First-principles data

Crystal  Symmetry  Method  G [GPa]  E [GPa]  Poisson's ratio  Density [g cm⁻³]  Bulk modulus B [GPa]  Universal anisotropy index A^U  expt.
Sr2GeSb2  P21/c  r²SCAN+rVV10  23.1  57.3  0.24  5.07  36.2  0.47  -
ZnSnSb₂  P4̄m2  r²SCAN+rVV10  26.9  68.6  0.27  5.72  50.5  0.54  ZnSnSb2 (I-42d): bulk modulus = 52.6 GPa (polycrystal, from pulse-echo speeds of sound extrapolated to zero porosity); ZnSnSb2 (sphalerite, F-43m): density = 5.67 g/cm³